Simulation summary

formula	space group	system	method	remark	result	measured
rhombohedral ordered K0.8Na0.2At(11-20) surface	#166	10.0 Å thick layer	r2SCAN+rVV10	-	γ_surf 0.2 J/m2	-
Y6PSe3S2	C2/m	-	r²SCAN	-	near-Fermi-level density of states (DOS, window half-width ≈ 0.4 eV) 0.367 states/eV per atom	-
orthorhombic In2Al2NAs3	#38	As_N^0, 32-atom cell, chemical potentials of the pure elements	HSE	doubtful: it includes the strain energy of another functional's geometry	E_f -1.3 eV	-
monoclinic Ti3Si5C8	#6	N_C (site 3 of 8), site fraction 1/16	r²SCAN	-	unit-cell edge length a 5.480 Å; unit-cell parameter b 3.158 Å; c 10.42 Å; mean distance between the dopant and its 4 nearest neighbours 1.928 Å; change in average atomic volume -0.710 %	-
monoclinic BaCoSO	#11	-	r2SCAN+rVV10	-	theoretical widest band gap in the vicinity of the Fermi level 1.259 eV; theoretical ε(lowest unoccupied) − ε(highest occupied) 1.259 eV	BaCoSO (Cmcm): band gap 1.3 eV (single crystal, 295 K, optical conductivity from reflectance)
trigonal Ba6NiAu(10-10) surface	#163	13.3 Å thick layer	r²SCAN	-	γ_surf 0.4 J/m2	-
orthorhombic ordered Hg0.2Zn0.8S0.8Se0.2(100) surface	#44	7.8 Å thick layer	HSEsol	-	IP 6.3 eV	-
rhombohedral Y2NO	#166	As_N, site fraction 1/7	HSEsol	-	near-Fermi-level density of states (DOS, window half-width ≈ 0.4 eV) 0.223 states/eV per atom	-
hexagonal YbAgBi(11-20) surface	#186	9.6 Å thick layer	r²SCAN	4f levels left out	IP 3.9 eV	-
hexagonal Ti2InN	#194	Sn_In, site fraction 1/8	LDA	doubtful: it includes the strain energy of another functional's geometry	substitution energy E_sub 0.0 eV	-
tetragonal Mg3WRh4(100) surface	#139	4.3 Å thick layer	GGA-PBEsol	doubtful	near-Fermi-level density of states (DOS, window half-width ≈ 0.2 eV) 0.495 states/eV per atom	-
orthorhombic AgNO3	#18	-	r²SCAN	-	average volume per atom 13 Å³/atom	AgNO3 (Pbca): volume 12.97 Å³/atom (diffraction)
monoclinic CdGa2GeO6(001) surface	#15	10.5 Å thick layer	r2SCAN+D3(BJ)	-	IP 7.2 eV	-
hexagonal RhCo3	#194	C_i^0, Co-rich case, periodic cell with 24 atoms	HSE	doubtful: it includes the strain energy of another functional's geometry	E_f 1.3 eV	-
TiPtIn	P-62m	-	r²SCAN	-	average volume per atom 18 Å³/atom	-
tetragonal AgHg2AlS4	#121	Sb_Hg, site fraction 1/8	r²SCAN	-	unit-cell edge length a 5.884 Å; c 11.12 Å; mean distance between the dopant and its 4 nearest neighbours 2.673 Å; change in average atomic volume 2.209 %	-
trigonal IrNi2Sb6	#162	-	PBEsol+DMFT	-	maximum PM-phase persistent d-shell moment 0.026 μ_B; largest instantaneous d-electron local moment 0.970 μ_B; quasi-particle mass in units of the bare band mass 1.039	-
rhombohedral Pd2Ni3(10-11) surface	#166	9.0 Å thick layer	GGA-PBEsol	-	γ_surf 2.1 J/m2	-
monoclinic Ba2Sr6Ca(100) surface	#12	12.5 Å thick layer	HSE	-	workfunction 2.5 eV	-
orthorhombic NbMoAg2Al4	#25	Au_Ag (next to 2 Ag, 6 Al, 2 Mo and 2 Nb), site fraction 1/8	r²SCAN	-	unit-cell edge length a 3.865 Å; unit-cell parameter b 3.933 Å; c 8.481 Å; mean distance between the dopant and its 12 nearest neighbours 2.836 Å; change in average atomic volume -0.117 %	-
monoclinic Sn4PbGe3Se2Te6	#6	-	GGA-PBEsol	-	mass per unit volume 6.655 g/cm^3; average nearest-neighbor distance 2.924 Å; unit-cell edge length a 7.463 Å; unit-cell parameter b 4.288 Å; c 14.44 Å; β angle of the conventional unit cell 99.97 °	-
cubic PdSe2	#205	Cd_Pd, site fraction 1/8	SCAN+rVV10	-	near-Fermi-level density of states (DOS, window half-width ≈ 0.4 eV) 0.521 states/eV per atom	-
hexagonal Sc2HfB6	#191	V_B^0, 27-site supercell	AM05	-	near-Fermi-level density of states (DOS, window half-width ≈ 0.4 eV) 0.314 states/eV per atom	-
tetragonal CoNi2Cu	#123	V_Co^0, 32-atom cell, chemical potentials of the pure elements	SOGGA	doubtful: it includes the strain energy of another functional's geometry	E_f 2.3 eV	-
PtGeS2Se	C2/m	neutral S-on-Ge antisite, 30-atom cell	rVV10	-	theoretical widest band gap in the vicinity of the Fermi level 0.384 eV; theoretical ε(lowest unoccupied) − ε(highest occupied) 0.384 eV	-
Cd2SnO4	Pbam	Ge substituting for Cd, 1 in 8	GGA-PBEsol	-	substitution energy E_sub 0.6 eV	-
PdTeI2	P21/m	-	rev-vdW-DF2	-	average volume per atom 31 Å³/atom	-
monoclinic LaZnAl	#12	-	HSE	-	near-Fermi-level density of states (DOS, window half-width ≈ 0.4 eV) 0.420 states/eV per atom; GH 42.90 GPa; aggregate Young's modulus Y (VRH) 102.7 GPa; isotropic Poisson ratio (VRH) 0.197; aggregate compressional wave velocity VP 4.558 km s⁻¹; polycrystalline shear wave velocity 2.800 km s⁻¹	-
trigonal KNaTiF6	#149	Cu_i^0, 27-atom cell, chemical potentials of the pure elements	SevenNet-l3i5 (machine-learned potential)	-	E_f 2.4 eV	-
monoclinic ordered Sn0.0625Ge0.375Si0.5625	#6	H_i^0, 32-atom cell, chemical potentials of the pure elements	HSE	doubtful: it includes the strain energy of another functional's geometry	E_f 1.8 eV	-
monoclinic ordered Zr0.5Ti1.5Ni2InSb	#5	-	HSE	-	theoretical band-gap energy 0.6 eV	-
Hf3Zr2S9Se	P3m1	neutral Zr vacancy (site 1 of 2), 45-atom cell	r2SCAN0	-	theoretical widest band gap in the vicinity of the Fermi level 2.092 eV; theoretical ε(lowest unoccupied) − ε(highest occupied) 2.092 eV	-